Calculated properties

Within DFT-PBEsol, CaCd₂P₂ (P3̄m1) is found to have a G_Hill of 38.03 GPa, a Young's modulus E in the Hill approximation of 95.27 GPa, a C11 of 129.0 GPa, a C12 of 44.45 GPa and a C13 of 34.68 GPa. Within PET-OMAD-S (machine-learned potential), SnGe2Si3N8 (Pm) is found to have a G_Hill of 75.40 GPa, a Young's modulus E in the Hill approximation of 194.0 GPa, a Poisson's ratio νH in the Hill approximation of 0.286, a Vickers hardness (empirical model) of 11.39 GPa, a polycrystalline longitudinal sound velocity of 7.426 km s⁻¹ and an aggregate shear-wave velocity VS of 4.064 km s⁻¹. Within MACE-MPA-0 (machine-learned potential), Sr₂HfNbO₆ (P4/mmm) is found to have a G_Hill of 82.55 GPa, a Young's modulus E in the Hill approximation of 211.3 GPa, a C11 of 262.6 GPa, a C12 of 136.3 GPa, a C13 of 78.42 GPa and a C33 of 330.9 GPa. Within PET-OMat-S (machine-learned potential), GaB₂Al₃N₆ (P31m) is found to have a G_Hill of 137.1 GPa, a Young's modulus E in the Hill approximation of 341.9 GPa, a C11 of 414.8 GPa, a C12 of 142.4 GPa, a C13 of 103.3 GPa and a C33 of 498.8 GPa. Ru₂CoAgAl₄ (R3̄m) was studied in SevenNet-0 (machine-learned potential), where its G_Hill equals 48.76 GPa, its Young's modulus E in the Hill approximation equals 133.2 GPa, its C11 equals 243.1 GPa, its C12 equals 145.1 GPa, its C13 equals 124.7 GPa and its C33 equals 219.0 GPa. RbYOTe (Pmm2) was studied in MACE-MPA-0 (machine-learned potential), where its G_Hill equals 4.38 GPa and its Young's modulus E in the Hill approximation equals 12.44 GPa. In₂GaPSb₂ (I4̄m2) was studied in PET-OMAD-S (machine-learned potential), where its G_Hill equals 25.02 GPa, its Young's modulus E in the Hill approximation equals 64.37 GPa, its C11 equals 90.30 GPa, its C12 equals 21.30 GPa, its C13 equals 39.06 GPa and its C33 equals 72.31 GPa. InGaAlP3 (P3m1) was studied in PET-MAD-S 1.6 (machine-learned potential), where its G_Hill equals 40.88 GPa, its Young's modulus E in the Hill approximation equals 103.7 GPa, its C11 equals 131.9 GPa, its C12 equals 52.12 GPa, its C13 equals 34.57 GPa and its C33 equals 165.1 GPa. Within DFT-r2SCAN, SnSi₇ (P4̄3m) (on the lattice of Si7Ge) is found to have a G_Hill of 61.47 GPa, a Young's modulus E in the Hill approximation of 155.9 GPa, a C11 of 173.5 GPa, a C12 of 81.60 GPa and a C44 of 74.67 GPa. Ga3InO6 (R3) was studied in DFT-r2SCAN, where its G_Hill equals 89.32 GPa, its Young's modulus E in the Hill approximation equals 234.9 GPa, its C11 equals 373.8 GPa, its C12 equals 178.0 GPa and its C13 equals 125.5 GPa. Ni9In3C (P4/mmm) was studied in MACE-MPA-0 (machine-learned potential), where its G_Hill equals 67.94 GPa, its Young's modulus E in the Hill approximation equals 178.0 GPa, its C11 equals 247.7 GPa, its C12 equals 112.5 GPa, its C13 equals 122.0 GPa and its C33 equals 199.9 GPa. Within GFN1-xTB (tight binding), Ga₃ScO₆ (R32) is found to have a G_Hill of 36.75 GPa, a Young's modulus E in the Hill approximation of 100.9 GPa, a largest normal-mode wavenumber at the simulation cell's Brillouin-zone center of 590.4 cm-1, a relative energy taking the R3 atomic ordering with 50% unlike-species pairs as zero of 41.28 meV atom⁻¹, a Poisson's ratio νH in the Hill approximation of 0.372 and a polycrystalline longitudinal sound velocity of 5.613 km s⁻¹. Y₃GaP₄ (Pm3̄m) was studied in PET-MAD-S 1.6 (machine-learned potential), where its G_Hill equals 45.02 GPa, its Young's modulus E in the Hill approximation equals 114.1 GPa, its C11 equals 188.1 GPa, its C12 equals 28.46 GPa, its C44 equals 30.08 GPa and its Poisson's ratio νH in the Hill approximation equals 0.267. Within DFT-PBEsol, wurtzite cadmium sulphide (P6₃mc) is found to have a G_Hill of 17.32 GPa, a Young's modulus E in the Hill approximation of 47.52 GPa, a C11 of 85.99 GPa, a C12 of 52.67 GPa and a C13 of 45.37 GPa. In the lab, it shows a shear modulus of 15 GPa, a Young's modulus of 41 GPa (polycrystal, 298 K), a C11 of 90.7 GPa, a C12 of 55.4 GPa (greenockite, single crystal) and a C13 of 45.67 GPa (wurtzite, single crystal, 300 K, adiabatic). Within EAM (force field), CoPtNi₆ (Fm3̄m) is found to have a G_Hill of 76.13 GPa, a Young's modulus E in the Hill approximation of 202.5 GPa, a C11 of 253.9 GPa, a C12 of 170.6 GPa, a C44 of 113.9 GPa and a Poisson's ratio νH in the Hill approximation of 0.330. Within DFT-PBE, TiSiO4 (Pmma) is found to have a G_Hill of 26.35 GPa, a Young's modulus E in the Hill approximation of 73.33 GPa, a Poisson's ratio νH in the Hill approximation of 0.391, a polycrystalline longitudinal sound velocity of 8.899 km s⁻¹ and an aggregate shear-wave velocity VS of 3.761 km s⁻¹.